Computed values

1. cubic lanthanum hexaboride (LaB₆) (Pm3̄m), on the lattice of CaB6: MACE-MPA-0 (machine-learned potential) shear modulus (Hill average) 107.0 GPa, Young's modulus (Hill average) 275.2 GPa, elastic constant C11 437.6 GPa, elastic constant C12 101.7 GPa, elastic constant C44 78.54 GPa, Poisson's ratio (Hill average) 0.285 [lab value: unstrained LaB6 (Pm-3m): C11 453 GPa; unstrained LaB6 (Pm-3m): Young's modulus 400 GPa, C12 18.2 GPa (single crystal, 300 K, sound velocity), C44 90.1 GPa (single crystal, 300 K, sound velocity), Poisson's ratio 0.2]
2. trigonal Ge₂Pt₇Si₂ (P3m1): SevenNet-l3i5 (machine-learned potential) (remark: without LO-TO splitting) top optical phonon 347 cm⁻¹
3. Ba2BiNbO6 (P4/mmm), at 6 GPa: rSCAN (remark: doubtful) density of states within about 0.2 eV of the Fermi level 0.129 states/eV per atom
4. AuBr (P42/ncm), -0.8% biaxial strain in the (001) plane: SevenNet-0+D3(BJ) (machine-learned potential) volume 27.0 Å³ per atom [lab value: unstrained AuBr (P42/ncm): volume 28.02 Å³/atom (diffraction)]
5. rhombohedral tin silicide SnSi₃ (R3m), -1.5% uniaxial strain along [0001]: RPBE lowest optical phonon at the zone centre (negative if imaginary) 77.45 cm⁻¹
6. hexagonal Ge₃Ni₄Si₃ (P6̄m2): DFT-PBEsol energy of formation -0.30 eV per atom
7. hexagonal bismuth tellurium chloride (BiTeCl) (P6₃mc), -1% biaxial strain in the (0001) plane: DFT (LDA) computed smallest direct gap 1.031 eV [lab value: unstrained BiTeCl (polar hexagonal layered, P63mc): band gap 0.7 eV (optical spectroscopy)]
8. orthorhombic scandium gallium nitride Sc₄GaN₅ (Immm): r2SCAN+rVV10 volume 11.0 Å³ per atom
9. monoclinic iron orthotantalate (FeTaO₄) (P2₁/c), +2.4% uniaxial strain along [100]: AM05 computed band gap 0.41 eV
10. orthorhombic GeO₅Sb₂ (Cmc2₁), +1.5% shear strain between [100] and [001]: HSE06@PBE computed band gap 3.38 eV
11. theta-aluminium oxide, +4.5% uniaxial strain along [010], other dimensions held: DFT-PBE energy relative to the unstrained cell 21.17 meV/atom, uniaxial stress, positive in tension 15.26 GPa
12. BNO₂, 2D form, +0.5% uniaxial strain in its plane, at right angles to a shortest lattice vector: DFT-PBEsol lattice constant a 2.334 Å, lattice constant b 2.764 Å, mean distance to the nearest neighbour 1.433 Å, height between the outermost atoms 2.619 Å, shortest distance from O to its first shell of neighbours 1.369 Å, longest distance from O to its first shell of neighbours 1.498 Å